crystal; space group; system; observed; functional; remark; result
NiF2; P42/mnm; on the lattice of MnF2; -; LDA; -; electron effective mass 2.23 electron masses
NbSeTe; P-6m2, No. 187; -; -; PBE+D3(BJ); -; volume 23.2 Å³ per atom
GeSi2; Cm, No. 8; uniaxial strain ∥ [010]: +1.6%; -; PBE; doubtful: the gap is so narrow that the bands may be inverted; hole mass (harmonic mean over directions) 0.247 m_e
Ag3LiO2; R-3m, No. 166; -; -; r2SCAN+D3(BJ)-ATM; -; electron effective mass 2.48 electron masses
VWN2; P6_3/mmc, No. 194; uniaxial [11-20] strain of +3.6%, laterally clamped; -; LAK; -; density of states within about 0.2 eV of the Fermi level 0.277 states/eV per atom
α-Ga4GeO8; -; -; -; GLLB-SC; -; electron effective mass 0.31 electron masses
BaSbCl; Cc, No. 9; uniaxial strain ∥ [010]: +1%; -; PBEsol; doubtful: the gap is so narrow that the bands may be crossed or inverted; calculated smallest direct gap 0.253 eV
ordered Hf0.25Zr0.25Ti0.5N; Pmmm, No. 47; (010) plane strained biaxially by +0.8%; -; r²SCAN; -; lowest optical phonon at the zone centre (negative if imaginary) 86.27 cm⁻¹
Ag2Mg; Immm, No. 71; -; -; LDA; -; longest distance from Mg to its first shell of neighbours 3.039 Å
6H-SiC; -; -; shear modulus 195 GPa (α (mainly 6H), ceramic, hot-pressed, Al-based sintering aid, ultrasonic wave speeds), Young's modulus 447 GPa (6H, aggregate average), C11 502 GPa (6H, single crystal), C12 111 GPa (6-layer polytype, single crystal, 300 K), C13 52 GPa (6-layer polytype, single crystal, 300 K); PBEsol; -; "shear modulus (Hill average) 186.4 GPa; Young's modulus (Hill average) 436.8 GPa; elastic constant C11 494.2 GPa; elastic constant C12 114.6 GPa; elastic constant C13 57.58 GPa"
GeHfO4; Cmmm; -; -; PBE; without LO-TO splitting; highest zone-center phonon 774 cm⁻¹
GaAl2B3N6; P3m1; +4.5% shear strain between [11-20] and [1-100]; -; r²SCAN; -; static dielectric constant 11.1